delafossite ScCuO2 (space group R-3m), -2.4% uniaxial strain along [1-100], other dimensions held by MS0 -> calculated minimum direct band gap 2.398 eV; vs lab value: unstrained ScCuO2 (3-layer polytype, R-3m): optical gap 3.88 eV (powder, UV-vis absorption spectra)
SnZrSSe3 (space group P3m1) by rVV10 -> calculated minimum direct band gap 0.912 eV
PtS2 (space group R-3m) by HSE06+D3(BJ) -> calculated minimum direct band gap 1.681 eV
AgGaSe2 (space group #115) by HISS -> calculated minimum direct band gap 1.390 eV; vs lab value: AgGaSe2 (I-42d): band gap 1.7 eV (optical absorption edge)
Ge5SSe3Te (space group R3m) by vdW-DF-C09 -> calculated minimum direct band gap 0.682 eV
BiCdClO2 (space group #11) by r2SCAN+D4 -> calculated minimum direct band gap 3.598 eV
La4N2Te3 (space group C2/c) by HSE06 -> calculated minimum direct band gap 1.828 eV
Cl2CuK (space group #166) by TASK -> calculated minimum direct band gap 4.855 eV